{"compound": "W2CoB2", "space_group": "Immm", "system": "4 GPa", "method": "PBEsol", "longest distance from W to its first shell of neighbours [Å]": 2.835, "change in volume [%]": -1.077}
{"compound": "In4P3N", "space_group": "P-43m", "method": "PBE", "shear modulus (Hill average) [GPa]": 32.62, "Young's modulus (Hill average) [GPa]": 84.55, "elastic constant C11 [GPa]": 98.59, "elastic constant C12 [GPa]": 54.28, "elastic constant C44 [GPa]": 42.29, "Poisson's ratio (Hill average)": 0.296}
{"compound": "VSiC2", "space_group": "P3m1", "method": "PBE", "formation energy [eV per atom]": 0.00}
{"compound": "Cu2GaScO4", "space_group": "P-3m1", "method": "r2SCAN", "mean electron effective mass [electron masses]": 0.50}
{"compound": "ordered Sn0.5Ge0.25Si0.25", "space_group": "R3m", "system": "biaxial ε∥ = +1.2%, (0001) plane", "method": "PBE", "lattice constant a [Å]": 4.397, "lattice constant c [Å]": 21.15, "density [g/cm³]": 4.757, "mean distance to the nearest neighbour [Å]": 2.658, "shortest distance from Sn to its first shell of neighbours [Å]": 2.635, "longest distance from Sn to its first shell of neighbours [Å]": 2.692}
{"compound": "LiAuCl2", "space_group": "Amm2", "method": "PBEsol", "density of states within about 0.2 eV of the Fermi level [states/eV per atom]": 0.162, "mean Fermi velocity [10⁵ m/s]": 5.650}
{"compound": "Cd3SiTe", "space_group": "Pmmm", "method": "MACE-MPA-0 (machine-learned potential)", "remark": "doubtful: it relaxed to a cell whose proportions differ from the given one's by over 8%", "shear modulus (Hill average) [GPa]": 10.39, "Young's modulus (Hill average) [GPa]": 28.45}
{"compound": "Pb2HfRuO6", "space_group": "I4/m", "system": "-1.2% biaxial strain in the (110) plane", "method": "PBE", "net magnetic moment [μB per atom]": 0.20}
{"compound": "Y4Al4Ge3Si", "space_group": "Amm2", "system": "+3% biaxial strain parallel to (001), zero out-of-plane strain", "method": "PBE", "density of states within about 0.4 eV of the Fermi level [states/eV per atom]": 0.326}
{"compound": "Ca2NF", "space_group": "P-3m1", "method": "r2SCAN", "computed band gap [eV]": 1.94}
{"compound": "ordered Sc0.5Ga0.5N", "space_group": "P-4m2", "method": "HSEsol", "computed band gap [eV]": 3.11}
{"compound": "HfTa4NbC6", "space_group": "P3m1", "system": "+1.2% uniaxial strain along [11-20]", "method": "PBE", "density of states within about 0.4 eV of the Fermi level [states/eV per atom]": 0.301}
{"compound": "CuInP2Se6", "system": "sheet, -1% uniaxial strain along a shortest lattice vector", "method": "PBEsol", "ionization potential [eV]": 4.99}
{"compound": "B1 SnC", "method": "rev-vdW-DF2", "volume [Å³ per atom]": 13.7}
{"compound": "Eu2Rh5Si4", "space_group": "Fmmm", "method": "PBE+U", "net magnetic moment [μB per atom]": 1.29}
{"compound": "Mg3CdZn2Te6", "space_group": "P3m1", "method": "revPBE", "remark": "doubtful: it includes the strain energy of another functional's geometry", "formation energy [eV per atom]": -0.68}
{"compound": "CaMgNH", "space_group": "C2", "method": "r2SCAN", "density [g/cm³]": 2.510, "mean distance to the nearest neighbour [Å]": 2.180, "lattice constant a [Å]": 10.19, "lattice constant b [Å]": 6.432, "lattice constant c [Å]": 6.411, "β of the conventional cell [°]": 90.60}
{"compound": "In3GaTe2Se2", "space_group": "P3m1", "method": "PBE+D3(BJ)", "formation energy [eV per atom]": -0.34}
{"compound": "LaAgO2", "space_group": "R-3m", "system": "+2% uniaxial strain along [0001]", "method": "PET-OMAD-S (machine-learned potential)", "remark": "without LO-TO splitting", "highest zone-center phonon frequency [cm⁻¹]": 542}
{"compound": "Fe2Co2PtNi3", "space_group": "Pmm2", "system": "under uniaxial strain of -1.6% in the [100] direction", "method": "EAM (force field)", "volume [Å³ per atom]": 11.4}
{"compound": "Mg2STe", "space_group": "P3m1", "system": "-2% biaxial strain in the (0001) plane", "method": "SevenNet-0 (machine-learned potential)", "volume [Å³ per atom]": 27.8}
{"compound": "TiN", "system": "lattice fixed to that of GaN", "method": "PET-OMAD-S (machine-learned potential)", "shear modulus (Hill average) [GPa]": 163.2, "Young's modulus (Hill average) [GPa]": 407.1, "elastic constant C11 [GPa]": 560.0, "elastic constant C12 [GPa]": 122.9, "elastic constant C44 [GPa]": 134.0, "Poisson's ratio (Hill average)": 0.247, "lab value": "unstrained TiN (Fm-3m): shear modulus 173 GPa (Brillouin scattering), Young's modulus 350 GPa, Poisson's ratio 0.222 (ceramic, hot isostatically pressed at 180 MPa, about 99.3% dense, vibrating discs); unstrained TiN (cubic, Fm-3m): C11 625 GPa, C12 165 GPa, C44 163 GPa"}
{"compound": "Bi2O2Se", "space_group": "I4/mmm", "system": "under uniaxial strain of -4.5% in the [001] direction", "method": "PBE+D3(BJ)", "volume [Å³ per atom]": 18.4, "lab value": "unstrained Bi2O2Se (I4/mmm): volume 18.49 Å³/atom (diffraction)"}
{"compound": "Mo3Fe3Ge2", "space_group": "Pmmm", "method": "PBE", "lattice constant a [Å]": 3.340, "lattice constant b [Å]": 4.074, "lattice constant c [Å]": 8.152, "density [g/cm³]": 8.992, "mean distance to the nearest neighbour [Å]": 2.618, "shortest distance from Mo to its first shell of neighbours [Å]": 2.594}